Within GGA-PBEsol, CdZn3O4 [P-43m] is found to have a bulk modulus B_0 of 134 GPa.
TiHf3C2N2 [P4mm] was studied in GGA-PBE, where its lowest zone-centre optic mode frequency (negative when imaginary) equals 107.5 1/cm.
Phosphorus incorporated on the germanium sublattice (PGe) in Si4GeC3 [P-43m] (substituted fraction x = 1/4) was studied in GGA-PBEsol, where its substitutional energy equals -2.61 eV.
the (001) SnGe2O6 surface [C2/c] (5.3 Å thin film) was studied in r²SCAN, where its average nearest-neighbor distance equals 1.780 Å, its geometric slab thickness excluding atomic radii equals 4.339 Å and its shortest interatomic distance equals 1.681 Å.
Within GGA-PBE, the (100) orthorhombic PtGe surface (11.6 Å thin film) is found to have an E_vac − E_F of 4.76 eV.
Within r²SCAN, the (100) Ga3NSb2 surface [I-4m2] (7.8 Å thin film) is found to have a density of states N(E) averaged over approximately E_F ± 0.2 eV of 0.133 states/eV per atom.
Within GGA-PBE, the (100) GaIn2PAs2 surface [Imm2] (4.2 Å thin film) is found to have an average nearest-neighbor distance of 2.444 Å, a geometric slab thickness excluding atomic radii of 2.712 Å and a shortest interatomic distance of 2.312 Å.
the (11-20) Sn2InPd surface [P-3m1] (6.7 Å thin film) was studied in GGA-PBEsol, where its density of states N(E) averaged over approximately E_F ± 0.2 eV equals 0.536 states/eV per atom.
As measured, WO2 (P21/c) has a volume of 11.09 Å³/atom (diffraction). rutile WO2 [P4_2/mnm] was studied in PET-OMAD-S (machine-learned potential), where its mean atomic volume equals 11.0 Å^3/atom.
In experiments on CdSm (Pm-3m), the volume is 27.44 Å³/atom (diffraction). Within GGA-PBE, CdSm [Pm-3m] is found to have a mean atomic volume of 29.8 Å^3/atom.
Within GGA-PBEsol, GaInN2 [P3m1] is found to have a unit cell dimension a of 3.354 Å, a c of 5.501 Å, a crystal density of 6.586 g/cc, an average nearest-neighbor distance of 1.993 Å and a shortest interatomic distance of 1.923 Å.
A free-standing 2D crystal of MoWSe4 [C2/m] (1-layer slab) was studied in r²SCAN, where its IP equals 5.43 eV.
Oxygen incorporated on the nitrogen sublattice (ON) in AlBNP [P-6m2] (substituted fraction x = 1/12) was studied in DFT-LDA (remark: doubtful: it includes the strain energy of another functional's geometry), where its substitutional energy equals -3.41 eV.
the (11-20) SnGeSSe surface [R3m] (6.0 Å thin film) was studied in DFT-LDA (remark: doubtful: it includes the strain energy of another functional's geometry), where its surface energy γ equals 0.52 J m⁻².
the (100) Ga2PAs surface [C2/m] (19.7 Å thin film) was studied in PBE+D3 (remark: doubtful: it includes the strain energy of another functional's geometry), where its surface energy γ equals 1.16 J m⁻².
Zinc incorporated on the gallium sublattice (ZnGa) (site 2 of 2) in AlGa2ScO6 [R3] (substituted fraction x = 1/8) was studied in GGA-PBE, where its unit cell dimension a equals 5.083 Å, its c equals 13.71 Å, its doped-site bond distance d_avg, averaged over the 6 nearest neighbours equals 2.094 Å and its volume change per atom equals 0.396 %.
Within rigid-ion Morse (force field), the (001) ZnMgO2 surface [I4_1/amd] (4.3 Å thin film) is found to have a surface energy γ of 1.05 J m⁻².
Mg2Cd2HgTe2Se3 [P1] was studied in GGA-PBEsol, where its ΔH_f equals -0.63 eV/atom.
Within rev-vdW-DF2, a free-standing 2D crystal of MoO3-II (1-layer slab) is found to have an average nearest-neighbor distance of 1.769 Å, an out-of-plane distance between the outermost atoms of 6.321 Å, a unit cell dimension a of 3.689 Å and a lattice constant b of 3.876 Å.
the (110) Cu surface (7.6 Å thin film) was studied in GGA-PBEsol, where its average nearest-neighbor distance equals 2.466 Å, its geometric slab thickness excluding atomic radii equals 6.158 Å and its shortest interatomic distance equals 2.464 Å.
Within GGA-PBEsol, Zn4S3O [P-43m] is found to have a mean atomic volume of 17.1 Å^3/atom.
The (11-20) surface of CoAg [P-6m2] (4.1 Å film) was studied in GGA-PBE, where its average nearest-neighbor distance equals 2.475 Å, its geometric slab thickness excluding atomic radii equals 2.960 Å and its shortest interatomic distance equals 2.107 Å.
Copper incorporated on the zinc sublattice (CuZn) (next to 4 Se) in Zn3MgS2Se2 [P3m1] (substituted fraction x = 1/12) was studied in GGA-PBEsol, where its unit cell dimension a equals 3.902 Å, its c equals 13.02 Å, its doped-site bond distance d_avg, averaged over the 4 nearest neighbours equals 2.370 Å and its volume change per atom equals -0.837 %.
As measured, SiO2 (amorphous) has an electron affinity of 0.9 eV (298 K). the (010) SiO2 surface [Cc] (8.8 Å thin film) was studied in PBE+D3(BJ), where its CBM depth below vacuum equals 5.06 eV.
the (110) GaPt surface [P2_13] (6.9 Å thin film) was studied in GGA-PBE (remark: doubtful: it includes the strain energy of another functional's geometry), where its surface energy γ equals 1.01 J m⁻².
Within GGA-PBEsol, the (11-20) surface of NiAl3 [R-3m] (8.5 Å film) is found to have a density of states N(E) averaged over approximately E_F ± 0.2 eV of 0.440 states/eV per atom.
The (010) surface of Ga5As3Sb2 [Cm] (6.3 Å film) was studied in SCAN, where its CBM depth below vacuum equals 4.64 eV.
Within GGA-PBE, the neutral selenium vacancy (VSe) (site 2 of 3) in Zn5SSe3Te [Imm2] (30-atom host supercell, chemical potentials taken from the elemental phases) is found to have a defect formation enthalpy ΔH_f of 3.47 eV.
The (110) surface of L10 FeNi [P4/mmm] (7.0 Å film) was studied in SevenNet-0 (machine-learned potential), where its surface energy γ equals 2.03 J m⁻².
Within GGA-PBE, the (11-20) Zn2SSe surface [R3m] (5.9 Å thin film) is found to have a surface energy γ of 0.38 J m⁻².
Within GGA-PBE, Sb substituting for Sn in Nb2CSn MAX phase [P63/mmc] (12.5% Sb) is found to have a density of states N(E) averaged over approximately E_F ± 0.4 eV of 0.485 states/eV per atom.
Within optB86b-vdW, the (10-10) TaZrLi surface [P6_3/mmc] (16.5 Å thin film) (remark: doubtful: it includes the strain energy of another functional's geometry) is found to have a surface energy γ of 1.45 J m⁻².